Simulation summary

Calculations on dinickel boride (Ni$_{2}$B) (I4/mcm) with PBE yield a DOS near E$_{F}$ (about ±0.2 eV) of 0.606 states/eV per atom.

With PBEsol, we obtain for PtCu$_{2}$Al$_{6}$ (P-3m1) a calculated density of 5.498 g/cm³, an average nearest-neighbor distance of 2.498 Å, a lattice parameter a of 4.086 Å, a lattice parameter c of 10.11 Å and an average nearest-neighbor distance at the 8-coordinate Pt site of 2.542 Å.

With GFN1-xTB (tight binding), we obtain for ordered Hf$_{0.25}$Ti$_{0.75}$O$_{2}$ (Cm) (under biaxial strain of +1.2% in the (010) plane) (remark: doubtful) an electron effective mass of 2.86 mₑ.

Calculations on diamond cubic silicon (Fd-3m) with HSEsol yield a calculated direct band gap of 3.305 eV. Experiment gives Si (Fd-3m) a smallest direct gap of 3.4 eV (298 K, at Γ).

With PBE, we obtain for tetragonal lead titanium oxide (remark: doubtful: it relaxed to a cell whose proportions differ from the given one's by over 8%) a formation enthalpy of -2.32 eV/atom. Experiment gives it a formation enthalpy of -286.5 kcal/mol (distorted CaTiO3 type, 298 K).

Calculations on ordered Mg$_{0.5}$Zn$_{0.5}$SnO$_{3}$ (R3) (under biaxial strain of -1.5% in the (0001) plane) with PBE0@PBE yield a calculated direct band gap of 4.790 eV.

With PBE, we obtain for MoAl$_{5}$ (R-3c) an atomic volume of 15.5 Å3/atom. As measured, it has a volume of 15.47 Å³/atom (diffraction).

With WC, we obtain for ordered AlP$_{0.5}$As$_{0.5}$ (R3m) (under biaxial strain of +2.4% in the (0001) plane) a ΔE vs. the undeformed cell of 12.86 meV/atom and a mean biaxial stress (tension positive) of 3.839 GPa.

Calculations on WTi$_{3}$O$_{8}$ (C2/m) (under biaxial strain of -1% in the (001) plane) with r2SCAN yield a magnetization M of 0.16 Bohr magnetons per atom.

With PBE+D3(BJ), we obtain for ordered WS$_{1.25}$Te$_{0.75}$ (Cm) an electron effective mass of 0.51 mₑ.

Calculations on rubidium hexafluorophosphate (RbPF$_{6}$) (R-3) with SevenNet-l3i5 (machine-learned potential) yield an elastic modulus C$_{44}$ of 3.85 GPa, an isotropic Poisson ratio (VRH) of 0.337, an isotropic aggregate V$_{P}$ of 2.590 km s⁻¹, a polycrystalline transverse sound velocity of 1.284 km s⁻¹ and a Debye temperature Θ$_{D}$ from the average sound velocity of 172.2 K.

Calculations on CuMnS2 (R-3m) with PBEsol yield an atomic volume of 15.7 Å3/atom.

With AM05, we obtain for potassium metal (K) (Im-3m) (under 4 GPa pressure) a DOS near E$_{F}$ (about ±0.2 eV) of 0.684 states/eV per atom, an average Fermi velocity of 7.764 10⁵ m/s, an isotropically averaged Drude plasma energy of 4.794 eV and a product of resistivity and electron mean free path, averaged over directions of 16.50 10⁻¹⁶ Ω m². Experimentally, K (Im-3m) at ambient pressure has a plasma energy of 3.84 eV (300 K, extrapolated from infrared, Drude fit from infrared).

Calculations on HfMn$_{6}$Sn$_{6}$ (P6/mmm) (ISPIN = 1) with PBE yield an atomic volume of 16.6 Å3/atom.

Calculations on ordered In$_{0.75}$Ga$_{0.25}$Te$_{0.5}$Se$_{0.5}$ (P3m1) with r2SCAN+D3(BJ) yield a calculated direct band gap of 0.431 eV.

With PBEsol, we obtain for GeO2 (C2221) a calculated band-gap energy of 3.44 eV. In experiments on GeO2 (rutile, P42/mnm), the band gap is 4.6 eV (single crystal, spectroscopic ellipsometry).

With vdW-DF-cx, we obtain for Pt$_{2}$Ge (Pnma) (keeping the Ni$_{2}$Ge lattice) a calculated band-gap energy of 0.00 eV.

Calculations on ordered In$_{0.5}$Ga$_{0.5}$N (R3m) (under biaxial strain of +2.25% in the (0001) plane) with HSE06@PBE yield a calculated direct band gap of 1.014 eV. Experiment gives In0.5Ga0.5N (alloy, wurtzite, P63mc) a band gap of 1.75 eV (film, 295 K, optical absorption).

Calculations on L10 NiFe (P4/mmm) (-0.75% uniaxial strain along [001]) with PBEsol yield a magnetization M of 1.64 Bohr magnetons per atom. Measurements on unstrained Fe0.5Ni0.5 (alloy, Fm-3m) find a saturation moment per atom of 1.69 μB (experimental value quoted from Swartzendruber et al.).

Calculations on RuRh$_{4}$Al$_{5}$ (P4/m) with BLYP (remark: doubtful: it includes the strain energy of another functional's geometry) yield a formation enthalpy of -0.97 eV/atom.

With SCAN, we obtain for PdNi$_{3}$Si$_{8}$ (Cmmm) a DOS near E$_{F}$ (about ±0.4 eV) of 0.285 states/eV per atom.

With PBEsol, we obtain for CaCdNi$_{5}$Zn$_{5}$ (P3m1) a DOS near E$_{F}$ (about ±0.4 eV) of 0.637 states/eV per atom.

With LDA, we obtain for Mg$_{6}$S$_{5}$Se (P3m1) (under biaxial strain of +2% in the (10-10) plane) a direction-averaged hole mass m$_{h}$ (harmonic mean) of 0.609 mₑ.

Calculations on rutile-type cobalt difluoride with HSE06 yield a calculated direct band gap of 5.060 eV and a largest single-site spin moment (m$_{max}$) of 2.773 Bohr magnetons. Measurements on it find an ordered moment of 2.57 μB (for Co, at a low temperature).

Calculations on Au$_{5}$Cu$_{3}$Sn$_{8}$ (P2/m) with PBE yield a DOS near E$_{F}$ (about ±0.4 eV) of 0.348 states/eV per atom.

Calculations on Si2N2O (Cmc21) with PBEsol yield a direction-averaged hole mass m$_{h}$ (harmonic mean) of 2.344 mₑ.

Calculations on Fe$_{3}$CoPt$_{4}$ (C2/m) (+1% strain along [001], no Poisson relaxation) with PBE yield an average nearest-neighbor distance of 2.681 Å, a shortest Pt–X distance (X in the first shell) of 2.673 Å and a maximum first-shell bond length around platinum of 2.731 Å.

Calculations on a sheet of BiSbSTe2 with LDA (remark: doubtful) yield an ionisation energy of 6.17 eV.

With PBE, we obtain for SrCa$_{2}$Fe$_{6}$As$_{6}$ (C2/m) a calculated lowest unoccupied minus highest occupied band energy on the Brillouin-zone sampling grid (can exceed the band gap, 0 if smaller than 0.1 eV) of 0.00 eV.

Calculations on TaW$_{3}$Mo$_{3}$ (Cm) (under biaxial strain of +0.5% in the (001) plane) with PBE yield an atomic volume of 16.3 Å3/atom.

Calculations on LaBiGa$_{2}$O$_{6}$ (R32) with PBEsol+U yield an electron effective mass of 0.40 mₑ.

Calculations on Ba$_{2}$SrTi$_{3}$O$_{9}$ (Cmmm) (ε_[100] = -1.2%, uniaxial) with r2SCAN yield an electron effective mass of 0.62 mₑ.